Computed values

Formula  Space group  System  Functional  Remark  Result  lab value
BaHfAs2O8  C2/m  -  SevenNet-0+D3(BJ) (machine-learned potential)  -  ΔH$_{f}$ -2.30 eV atom⁻¹  -
PdInSn  No. 131  -  PET-MAD-S 1.6 (machine-learned potential)  -  volume 22.1 Å^3/atom  -
ScBiO$_{4}$  No. 15  -  PBEsol  -  ΔH$_{f}$ -1.99 eV atom⁻¹  -
La$_{3}$AuGa$_{2}$  No. 123  -  r²SCAN  -  a-axis length 3.729 Å; length of lattice vector c 11.60 Å; D$_{calc}$ 7.755 g cm⁻³; mean distance to the closest neighbouring atom 3.261 Å; average distance from Au to its 8 nearest neighbors 3.270 Å  -
Zr$_{2}$Co  No. 139  on the lattice of Ti2Co  LDA  -  calculated electronic band gap 0.00 eV  unstrained Zr2Co (I4/mcm): band gap 0 eV (a metal, no gap)
RbLiBr$_{2}$  No. 71  at 3 GPa  PBEsol  -  volume 26.8 Å^3/atom  RbLiBr2 (Cmcm) at ambient pressure: volume 31.56 Å³/atom (diffraction)
HfSe3  P21/m  +0.75% shear strain between [100] and [010]  r²SCAN+D3(BJ)  -  frequency of the lowest Γ-point optical mode (negative values denote imaginary frequencies) 49.40 cm-1  -
TiSnPtS$_{6}$  No. 146  at 4 GPa  PET-MAD-S 1.6+D3(BJ) (machine-learned potential)  -  frequency of the lowest Γ-point optical mode (negative values denote imaginary frequencies) 67.71 cm-1  -
SrCuLaSe3  P21/m  -  HSE06  -  calculated electronic band gap 1.51 eV  -
2H-SiC  No. 186  +1.5% biaxial strain in the (11-20) plane  HSE06+BSE  -  index of refraction n at a wavelength of 589 nm accounting for electron-hole attraction 2.752  unstrained SiC (2H, P63mc): refractive index 2.6686 (at 500 nm)
HgZn$_{2}$Te$_{3}$  No. 156  +3.6% shear strain between [1-100] and [11-20]  r²SCAN  without LO-TO splitting  highest-frequency Γ mode without LO–TO splitting 184 cm-1  -
RuZn$_{3}$  No. 47  -  HSE06  -  electronic density of states near the Fermi level (within about 0.2 eV) 0.442 states/eV per atom; mean Fermi speed 6.062 10⁵ m/s  -
RbCaCl$_{3}$  No. 221  -  LDA  without LO-TO splitting  highest-frequency Γ mode without LO–TO splitting 315 cm-1  -
NbP2  C2/m  +3.6% uniaxial strain along [010]  optB88-vdW  -  volume 16.8 Å^3/atom  -
CsLiSO$_{4}$  No. 216  -  SevenNet-0 (machine-learned potential)  -  compression modulus 37 GPa  -
KBe$_{2}$BO$_{3}$F$_{2}$  No. 155  -2.25% biaxial strain in the (10-10) plane  HSE06+BSE  -  binding energy of the first direct exciton 1.317 eV; index of refraction n at a wavelength of 589 nm accounting for electron-hole attraction 1.561  unstrained KBe2BO3F2 (R32): refractive index 1.401 (single crystal, at 589.3 nm, along c)